Simulation summary

With optPBE-vdW, we obtain for Mg2CdZnO4 (P-4m2) (+0.5% uniaxial strain along [001]) a volume of 13.4 Å^3/atom.
With GGA-PBEsol, we obtain for Cd$_{4}$Hg$_{2}$S$_{3}$TeSe$_{2}$ (Cm, monoclinic) a volume of 27.5 Å^3/atom.
With HSE, we obtain for Cd$_{3}$Sn$_{3}$S$_{4}$Se$_{2}$ (P3m1, trigonal) a theoretical E$_{g}$ of 0.00 eV.
With PET-OMat-S (machine-learned potential), we obtain for strontium tantalum oxide (SrTaO$_{2}$) (C2/m, monoclinic) a volume of 13.4 Å^3/atom.
Calculations on CdHgSTe (Cm, monoclinic) (under +2.4% shear between [010] and [001]) with r²SCAN (remark: without LO-TO splitting) yield a highest Γ-point phonon frequency of 272 cm^-1.
Calculations on lutetium hafnium tantalum oxide (LuHfTaO$_{6}$) (P4$_{2}$nm, tetragonal) with GGA-PBEsol yield an elastic modulus C$_{13}$ of 139.7 GPa, an elastic modulus C$_{33}$ of 442.4 GPa, an elastic modulus C$_{44}$ of 85.50 GPa and a ν (Hill average) of 0.304.
With GGA-PBEsol, we obtain for Nb$_{2}$AlC MAX phase (remark: without LO-TO splitting) a highest Γ-point phonon frequency of 655 cm^-1.
With HSE, we obtain for L10 FePt (P4/mmm) (+3% uniaxial strain along [100]) a net magnetic moment μ of 1.90 μB/atom. When unstrained FePt (P4/mmm) is measured, the net moment is 1.7 μB/atom.